- Pb2ZrSnO6 (Pmm2): DFT (r2SCAN) calculated band gap 3.20 eV
- YSc2Ga3N6 (C2): PET-OMat-S (machine-learned potential) lowest optical phonon at the zone centre (negative if imaginary) -110.1 cm⁻¹
- MgZnO2 (P-6m2), -0.75% biaxial strain parallel to (10-10): r2SCAN+D3(BJ) calculated smallest direct gap 2.587 eV; vs lab value: MgZnO2 (alloy, P63mc): band gap 4.5 eV (film)
- MoSSe, 2D slab, ε_biax = +1.5% in plane: HSE06@PBE calculated smallest direct gap 1.792 eV
- Au3SbBi2 (P3m1): PW91+SOC density of states within about 0.2 eV of the Fermi level 0.581 states/eV per atom
- 10H-zinc sulfide (P63mc), -0.8% biaxial strain parallel to (0001): DFT (LDA) calculated band gap 2.25 eV; vs lab value: unstrained ZnS (β (cubic)): band gap 3.6 eV (direct)
- WMoN2 (P-3m1): DFT-PBE (remark: doubtful: the cells may differ in a second way, such as a distortion that only some of them made, so their differences needn't come from the stated change) density of states within about 0.4 eV of the Fermi level 0.464 states/eV per atom, energy relative to the Cm order 14.17 meV/atom
- Zr4CdSnC2 (P-6m2): SevenNet-l3i5 (machine-learned potential) (remark: without LO-TO splitting) highest zone-center phonon 504 cm⁻¹
- CdSnF6 (R-3), +4.5% biaxial strain parallel to (0001): DFT-PBE lattice constant c 14.34 Å, density 3.982 g/cm³, mean distance to the nearest neighbour 2.032 Å, shortest distance from Cd to its first shell of neighbours 2.257 Å, longest distance from Cd to its first shell of neighbours 2.257 Å, strain normal to the (0001) plane -2.816 %; vs lab value: unstrained CdSnF6 (R-3): a = 5.37, c = 14.47 Å (diffraction)
- Na2TiMoO6 (R3): DFT-PBEsol volume 11.3 Å³ per atom
- ZrPtS4 (P2/m): PBE+D3(BJ) hole mass (harmonic mean over directions) 0.528 m_e
- FeCoNi2B4 (Pmm2), Pmm2 order with 40% unlike pairs: DFT-PBE density of states within about 0.4 eV of the Fermi level 0.449 states/eV per atom, spin polarisation near the Fermi level -3.41 %, largest spin moment on one atom 1.150 μB, energy relative to the Pmm2 order with 60% unlike pairs -1.632 meV/atom
- α-ditungsten carbide (P-3m1): DFT-PBEsol density of states within about 0.2 eV of the Fermi level 0.466 states/eV per atom, mean Fermi velocity 6.908 10⁵ m/s, shear modulus (Hill average) 165.5 GPa, Young's modulus (Hill average) 426.2 GPa, energy relative to the Pbcn structure 73.06 meV/atom, Poisson's ratio (Hill average) 0.288; vs lab value: W2C (P-31m): Poisson's ratio 0.286 (polycrystal); W2C (β): Young's modulus 420 GPa
- Hf6AlSiC4 (P-6m2): MACE-MPA-0 (machine-learned potential) (remark: without LO-TO splitting) highest zone-center phonon 589 cm⁻¹
- tetragonal CsO2 (I4/mmm), at 6 GPa: DFT (LDA) (remark: without LO-TO splitting) highest zone-center phonon 1219 cm⁻¹; vs lab value: CsO2 (I4/mmm) at ambient pressure: highest zone-centre phonon 1134 cm⁻¹ (powder, 295 K, Raman)
- copper(I) iodide, 2D slab: DFT (LDA) calculated smallest direct gap 2.040 eV